Computed values

Crystal & Space group & Case & experimental value & Theory & Remark & Result \\
\hline
tetragonal Ba1 Ca1 O6 Ti2 & I-42m & - & - & r²SCAN & without LO-TO splitting & maximum zone-center phonon frequency (no LO-TO splitting) 794 1/cm \\
Se4 Sn1 Zr1 & - & isolated sheet, biaxial strain ε∥ = +1.6% & - & LDA & - & mean nearest-neighbour distance 2.680 angstrom; thickness d from the bottommost to the topmost atom 3.127 angstrom; distance from tin to the closest atom in its first coordination shell 2.692 angstrom; longest Sn–neighbour distance in the first coordination sphere 2.776 angstrom \\
FeCo2 & P-6m2 & - & - & WC & - & N(E) within ~0.2 eV of EF 1.645 states/eV per atom; spin polarization ratio near the Fermi energy 20.05 %; maximum spin magnetic moment on a single atom 1.594 Bohr magnetons \\
rhombohedral C1 Si1 Zr2 & R-3m & - & - & PBE & - & D_calc 5.697 g/cm3; mean nearest-neighbour distance 2.447 angstrom; a-axis length 3.344 angstrom; unit cell dimension c 20.09 angstrom; average distance from the Zr site to its 3 nearest neighbors 2.321 angstrom \\
trigonal I1 Mg1 P1 Zn1 & P3m1 & 2 GPa & - & PBE+D3 & - & mean atomic volume 26.8 A^3/atom \\
rock-salt CdTe & Fm-3m & - & CdTe (F-43m): shear modulus 13.9 GPa (polycrystal); CdTe (cubic, F-43m): Young's modulus 36.52 GPa & PBE & - & N(E) within ~0.2 eV of EF 0.444 states/eV per atom; mean Fermi velocity ⟨vF⟩ 5.293 10⁵ m/s; G_Hill 18.43 GPa; Young's modulus E in the Hill approximation 48.87 GPa; single-crystal elastic constant C11 82.18 GPa; single-crystal elastic constant C12 29.14 GPa \\
monoclinic Al5 Co1 Ir1 & Cm & - & - & PBE & doubtful: it includes the strain energy of another functional's geometry & E_f -0.32 eV/atom \\
tetragonal Al1 Ga2 N4 Y1 & I-4 & +1.6% [001] uniaxial strain & - & PBEsol & - & mean atomic volume 12.6 A^3/atom \\
orthorhombic BST 50/50 & Amm2 & - & - & r²SCAN & - & mean atomic volume 12.5 A^3/atom \\
Ta3Sn & Pm-3n & +1.2% biaxial strain in the (001) plane & unstrained Ta3Sn (Pm-3n): volume 18.36 Å³/atom (diffraction) & PBE & - & mean atomic volume 19.2 A^3/atom \\
monoclinic C5 Hf5 O2 & C2/m & - & - & PBEsol & - & E_f -1.36 eV/atom \\
tetragonal Bi2 Ca1 Mn1 & P4/nmm & - & - & PBE & not the ground state & total magnetic moment per atom 0.92 μ_B/atom \\
tetragonal O5 Sb1 Ta1 & I4mm & 9 GPa & - & SevenNet-0 (machine-learned potential) & - & mean atomic volume 17.3 A^3/atom \\
monoclinic Cr1 Mo5 N8 Zr2 & P2/m & +2.4% isotropic strain within the (001) plane & - & PET-OMat-S (machine-learned potential) & - & E_strain 15.58 meV atom⁻¹; direction-averaged in-plane stress σip (positive for tension) 9.466 GPa \\
orthorhombic lithium tetrabromogallate & Cmmm & - & - & PBE+D3(BJ) & - & CBM effective mass 0.27 m0 \\
Sr2HfSnO6 & P4/mmm & at 6 GPa & - & PBEsol & - & mean atomic volume 13.2 A^3/atom \\
tetragonal Co5 Ni1 Ti4 & P4/mmm & - & - & optB88-vdW & doubtful: it includes the strain energy of another functional's geometry & E_f -0.34 eV/atom \\
Ge9C & Cm & +1.5% biaxial strain in the (010) plane & - & PBEsol & - & a-axis length 12.96 angstrom; unit-cell parameter b 3.837 angstrom; unit cell dimension c 9.614 angstrom; D_calc 5.307 g/cm3; mean nearest-neighbour distance 2.294 angstrom; distance from carbon to the closest atom in its first coordination shell 2.030 angstrom \\
orthorhombic Ge1 Si1 Ti1 & Fdd2 & -0.8% isotropic strain within the (001) plane & - & PBE & - & N(E) within ~0.2 eV of EF 0.358 states/eV per atom; E_strain 2.368 meV atom⁻¹; direction-averaged in-plane stress σip (positive for tension) -3.128 GPa \\
orthorhombic O8 Ti3 Zr1 & C222 & +3% isotropic strain within the (010) plane & - & GFN1-xTB (tight binding) & - & E_strain 11.67 meV atom⁻¹; direction-averaged in-plane stress σip (positive for tension) 5.704 GPa \\
orthorhombic lead(II) zirconate & Amm2 & -0.8% isotropic strain within the (001) plane & - & LAK & - & directionally averaged hole effective mass (harmonic mean) 0.642 m0; E_strain 1.800 meV atom⁻¹; direction-averaged in-plane stress σip (positive for tension) -2.187 GPa \\
Bi2Se3 & - & sheet & - & LDA & - & min. optical phonon freq. at Γ (imag. as negative) 42.46 1/cm \\
cubic Na1 O3 W1 & Pm-3m & - & volume 11.50 Å³/atom (diffraction) & optB86b-vdW & - & mean atomic volume 11.9 A^3/atom \\
orthorhombic Ir1 O4 W1 & Pmmm & -1% [100] uniaxial strain & - & vdW-DF-cx & - & N(E) within ~0.4 eV of EF 0.473 states/eV per atom \\
Ga4AsP3 & P-43m & -1.2% uniaxial strain along [110] & - & PET-MAD-S 1.6 (machine-learned potential) & - & E_strain 1.149 meV atom⁻¹; uniaxial stress (+ tensile, − compressive) -1.484 GPa \\
NbWSe2Te2 & P3m1 & - & - & PBE+D3(BJ) & - & N(E) within ~0.2 eV of EF 0.570 states/eV per atom \\
rhombohedral B2 Ba2 Hg1 O6 & R-3m & - & - & HSE06@PBE & - & calculated direct gap Eg,dir 3.253 eV \\
tetragonal silicon(IV) oxide & I-4m2 & -1.5% isotropic strain within the (100) plane & SiO2 (amorphous): electron mass 0.5 m_e (film, tunnelling effective mass, thermally grown thin oxide, Fowler-Nordheim tunnelling) & WC & - & CBM effective mass 0.97 m0 \\
Ge9Si5 & R3m & -0.8% biaxial strain in the (0001) plane & - & GFN1-xTB (tight binding) & - & mean atomic volume 23.2 A^3/atom \\
trigonal Al1 Ga1 In4 N6 & P3m1 & +2% [11-20] uniaxial strain & - & r²SCAN & - & calculated energy band gap 0.65 eV \\
tetragonal Ag2 As2 Ba1 & I4/mmm & - & - & PBEsol+SOC & - & N(E) within ~0.2 eV of EF 0.414 states/eV per atom \\
monoclinic Cd1 O8 W2 Zn1 & P2 & +1.6% isotropic strain within the (100) plane & - & PBEsol & doubtful & CBM effective mass 1.76 m0 \\